Calculated properties

* orthorhombic AlAsO3 (No. 62): HSE06 calculated band gap 4.89 eV
* orthorhombic NaAlSeS (No. 24): r2SCAN calculated minimum direct band gap 3.83 eV
* Mg4Mn5Te3O18 (P-1), (101) surface: r2SCAN surface energy σ 0.85 J m-2
* cubic HgAl2O4 (No. 227): r2SCAN enthalpy of formation -2.39 eV/atom
* Sc4NiCu (F-43m): r2SCAN cell volume per atom 18.9 Å³ per atom
* hexagonal Mo2Ga2C (No. 194): r2SCAN enthalpy of formation -0.15 eV/atom
* rhombohedral Mg4Ni5Sb4 (No. 160): r2SCAN enthalpy of formation -0.38 eV/atom
* orthorhombic MgV2O5(023) surface (No. 63): r²SCAN+U+rVV10 E_ads(H) on an anion -0.74 eV
* monoclinic Mn2NbS6 (No. 12): r²SCAN+U+rVV10 energy barrier for interlayer sliding 2.48 meV Å⁻², sliding barrier ΔE_slide (larger value if there are two inequivalent gaps) 2.49 meV Å⁻²
* monoclinic InZr2Te4 (No. 10): r²SCAN+rVV10 calculated density 5.80 g/cm3, formation energy ΔEcp relative to the most competing phases 50 meV per atom, cohesive energy per atom 4.38 eV/atom, Fermi-level density of states 0.39 per eV per atom
* BaCaAg2 (Pmma): r2SCAN incompressibility 28 GPa
* triclinic MnSc7W12O48 (No. 1): PBE0 calculated band gap 4.09 eV
* triclinic C4N5S3 (No. 2): r²SCAN+rVV10 cell volume per atom 13.7 Å³ per atom [experiment: C4N5S3 (P21/c): volume 13.66 Å³/atom (293 K, diffraction)]
* rhombohedral Ni2PdSi4(10-11) surface (No. 166), treated as non-magnetic: r2SCAN E_vac − EF 4.87 eV
* rhombohedral Rh4Ga3Si (No. 146): r2SCAN average energy of a set of vacancies 1.18 eV
* Sc2AlHf2N3 (P63/mmc): r2SCAN calculated density 7.93 g/cm3, formation energy ΔEcp relative to the most competing phases 71 meV per atom, cohesive energy per atom 6.51 eV/atom, Fermi-level density of states 0.42 per eV per atom
* cubic ScCo2Ge (No. 225): r2SCAN modulus of elasticity in shear 88 GPa, E-modulus 220 GPa
* Bi12GeO20 (I23): an optimally tuned hybrid (PBE-based, with a spin-orbit correction) calculated difference between the minimum direct gap and the fundamental gap with the optimally tuned hybrid functional 0.26 eV
* kagome FeSn (No. 191): r2SCAN enthalpy of formation 0.07 eV/atom
* orthorhombic GdNiO3: r2SCAN calculated density 8.16 g/cm3, formation energy ΔEcp relative to the most competing phases -68 meV per atom, cohesive energy per atom 5.90 eV/atom
* MgAl2O4 spinel: HSE06 calculated minimum direct band gap 7.22 eV
* zinc-blende InP (F-43m): HSE06 calculated band gap 1.36 eV [experiment: band gap 1.34 eV (zincblende, 300 K, direct)]
* orthorhombic ScRh3Ga2(010) surface (No. 65): RPBE (remark: on (010)) RPBE activation energy for O2 dissociation from the gas phase 0.00 eV
* orthorhombic YFe4Si2(110) surface (No. 58): RPBE E_ads(S) from RPBE -2.04 eV
* orthorhombic Co47Ga16Sb (No. 42): r2SCAN enthalpy of formation -0.07 eV/atom
* triclinic Pr3CBr5 (No. 2): r²SCAN+rVV10 modulus of elasticity in shear 13 GPa, E-modulus 33 GPa
* monoclinic InPb3Bi (No. 11): r²SCAN+rVV10 specific surface energy of the easiest face in its most favourable termination 0.44 J m-2, work function of the most stable termination of the lowest-energy surface 3.99 eV
* orthorhombic Ba3AlO5 (No. 62): HSE06 calculated minimum direct band gap 1.87 eV
* tetragonal Mg2CdZnS4 (No. 121): r²SCAN+rVV10 enthalpy of formation -1.25 eV/atom
* HgCd3O4 (Pmn21), (010) surface: r2SCAN VBM depth below vacuum 5.92 eV
* monoclinic Pb16Ti7GeO32 (No. 8): r²SCANh cell volume per atom 17.8 Å³ per atom
* Cu4InP10 (R3m), (10-11) surface: RPBE (remark: on the CuP3 side of (10−11), nearest to P) RPBE activation energy for H2 dissociation from the gas phase 0.614 eV, transition-state energy ETS for dissociative adsorption of H2 with the RPBE functional 0.61 eV